DFT results

AuTeI in P2₁/c, #14
functional: revPBE+D3
average volume per atom: 29.9 Å³ per atom
experiment: volume = 32.36 Å³/atom (diffraction)

RbAg₂SbS₄ in P3₂21, #154
functional: HSE06, corrected for spin-orbit coupling
computed min. direct gap: 1.95 eV

NH4Cl in P-43m
functional: MS2
single-crystal elastic constant C33: 47.2 GPa
single-crystal elastic constant C44: 12.4 GPa
single-crystal elastic constant C66: 12.4 GPa

BaFeSi4O10 in P4/ncc
functional: revPBE+D3
remark: D3 may have made this false
net magnetization: 0.25 μ_B/atom

KInS2 in C2/c
functional: HSEsol
computed band gap E_g: 3.21 eV

A-type cerium sesquioxide
functional: PBE0
computed min. direct gap: 3.71 eV
experiment: band gap = 2.4 eV

TbVO₄ (terbium vanadate) in I4₁/amd, #141
functional: B3LYP
average volume per atom: 13.8 Å³ per atom
experiment: volume = 13.44 Å³/atom (diffraction)

monoclinic copper germanium sulfide
functional: r²SCAN+D3
a-axis lattice constant: 6.385 Å
unit-cell parameter b: 11.151 Å
cell length c: 6.402 Å
crystallographic angle β: 109.02 °
experiment: a = 6.439, b = 11.307, c = 6.42 Å (polycrystal, powder XRD, on the paper's own axes)

YAu₂ in I4/mmm, #139
functional: vdW-DF-cx
formation energy per atom: -0.90 eV/atom
experiment: formation enthalpy = -253.8 kJ/mol (high-temperature direct synthesis calorimetry)

kesterite CZGS
functional: PBE+D3
average volume per atom: 18.4 Å³ per atom

L12-ordered Mn₃Ir
functional: optB88-vdW
spin magnetic moment μ_S on the manganese atom: 2.61 μB
experiment: ordered moment = 2.6 μB (L12 (AuCu3 type), for Mn)

A15 trivanadium silicide in Pm3̄n, #223
functional: r²SCAN+D3
average volume per atom: 12.6 Å³ per atom
experiment: volume = 13.30 Å³/atom (diffraction)

SmAlO3 in Pnma
functional: r²SCAN
remark: of the electrons alone, at long wavelengths
index of refraction: 2.02
Δn: 0.0401

tistarite (titanium sesquioxide)
functional: r²SCAN
cohesion energy: 6.74 eV/atom
experiment: cohesive energy = 6.666 eV per atom

awaruite (FeNi₃)
functional: AM05
single-crystal elastic constant C33: 318 GPa
single-crystal elastic constant C44: 154 GPa
single-crystal elastic constant C66: 154 GPa
experiment: C44 = 124 GPa (298 K)

rock-salt silver(I) bromide
functional: PBE0
characteristic Debye temperature Θ: 142 K
experiment: Debye temperature = 144 K (298 K, calorimetric, room temperature fit)

Gd₄GaSbS₉ in Aea2, #41
functional: vdW-DF2
average volume per atom: 24.7 Å³ per atom
experiment: volume = 22.16 Å³/atom (293 K, diffraction)

cubic Sc2O3 in Ia-3
functional: MS2
B_0: 180 GPa
experiment: bulk modulus = 189 GPa (powder, equation of state)

Cs₂CO₃ (caesium carbonate) in P2₁/c, #14
functional: r²SCANh
computed min. direct gap: 4.85 eV

CeTe3 in Cmcm
functional: HSE06+D3
a-axis lattice constant: 4.289 Å
unit-cell parameter b: 25.428 Å
cell length c: 4.291 Å
experiment: b = 26.02 Å (single crystal, X-ray diffraction, on the paper's own axes)

delafossite palladium cobaltate in R3̄m, #166
functional: rVV10
a-axis lattice constant: 2.881 Å
cell length c: 17.992 Å
experiment: a = 2.83, c = 17.73 Å (3R delafossite, 300 K)

AgBiP₂S₆ in P1̄, #2
functional: LAK
a-axis lattice constant: 6.578 Å
unit-cell parameter b: 7.404 Å
cell length c: 9.832 Å
unit-cell parameter α: 92.51 °
crystallographic angle β: 90.79 °
angle between the a and b axes: 94.71 °
experiment: a = 6.383, b = 7.144, c = 9.537 Å (single crystal, 298 K, single-crystal X-ray diffraction, on the paper's own axes)

millerite (NiS) in R3m
functional: optB88-vdW
average volume per atom: 14.0 Å³ per atom
experiment: volume = 13.96 Å³/atom (diffraction)

α-hafnium
functional: optB88-vdW
a-axis lattice constant: 3.181 Å
cell length c: 5.034 Å
experiment: a = 3.197 Å (hcp (alpha), 300 K, synchrotron XRD)

cubic zinc(II) selenide
functional: BEEF-vdW
formation energy per atom: -0.72 eV/atom
experiment: formation enthalpy = -163 kJ/mol (298 K)

rutile SnO2 in P42/mnm
functional: revPBE+D3
average volume per atom: 12.4 Å³ per atom
experiment: volume = 11.91 Å³/atom (diffraction)

cyanospinel mercuric potassium cyanide
functional: r²SCAN+rVV10
B_0: 19 GPa

sillenite Bi₁₂TiO₂₀, at the r2SCAN geometry
functional: G₀W₀@r²SCAN
computed band gap E_g: 3.75 eV
experiment: optical gap = 2.9 eV (sillenite, approximate absorption edge)

fluorite-type lead(II) fluoride
functional: PBE0
computed band gap E_g: 6.46 eV
experiment: band gap = 5.0 eV (cubic)

NaNO₂ (sodium nitrite) in Imm2, #44
functional: r²SCAN
cohesion energy: 3.80 eV/atom

Co3Al2Si3O12 in Ia-3d
functional: GGA-PBEsol
spin magnetic moment μ_S on the cobalt atom: 2.53 μB

Nd10OSe14 in I41/acd, on the r2SCAN+rVV10 structure
functional: PBEsol-1/2
remark: 4f levels left out
computed min. direct gap: 2.68 eV